Simulation summary

We ran rVV10 on YFBr$_{2}$ in No. 71 and found that its V/N is 28.4 Å³/atom.
When InAlPSb in Cc is calculated with DFT (r2SCAN), the V/N is 27.1 Å³/atom.
We ran DFT (LDA) on Fe$_{12}$CoNi$_{3}$ in No. 221 and found that its V/N is 10.6 Å³/atom.
When BeHg$_{3}$S$_{4}$ in No. 121 is calculated with DFT (r2SCAN), the V/N is 22.4 Å³/atom.
We ran hybrid DFT (HSE06) on Nb$_{8}$Ni in No. 139 and found that its V/N is 17.0 Å³/atom.
We ran DFT-PBEsol on Fe$_{3}$CoNi in No. 99 and found that its V/N is 10.7 Å³/atom.
We ran WC on PdSbF6 in Fm-3m and found that its V/N is 18.2 Å³/atom.
When Cu2Ga6As3PTe4 in Fmm2 is calculated with PET-MAD-S 1.6+D3(BJ) (machine-learned potential), the V/N is 24.3 Å³/atom.
We ran r²SCAN+SOC on Pt$_{3}$Au in No. 47 and found that its V/N is 15.8 Å³/atom.
When Y$_{6}$AsSe$_{5}$ in No. 12 is calculated with DFT-PBEsol, the V/N is 23.2 Å³/atom.
We ran DFT (r2SCAN) on HgZn$_{4}$Te$_{5}$ in No. 160 and found that its V/N is 29.9 Å³/atom.
Experimentally, LaTiO3 (Pm-3m) has a volume of 12.05 Å³/atom (diffraction). When LaTiO$_{3}$ in No. 12 is calculated with MACE-MPA-0 (machine-learned potential), the V/N is 15.3 Å³/atom.
When PbSnS$_{2}$ in No. 12 is calculated with PET-OMAD-S (machine-learned potential), the V/N is 24.6 Å³/atom.
When HfNbPt14 in Cmmm is calculated with DFT-PBEsol, the V/N is 15.3 Å³/atom.
When NbW$_{2}$Mo$_{3}$ in No. 65 is calculated with PET-MAD-S 1.6 (machine-learned potential), the V/N is 16.1 Å³/atom.
When Th$_{4}$CuAg$_{3}$As$_{4}$O$_{4}$ in No. 121 is calculated with DFT-PBEsol, the V/N is 17.3 Å³/atom.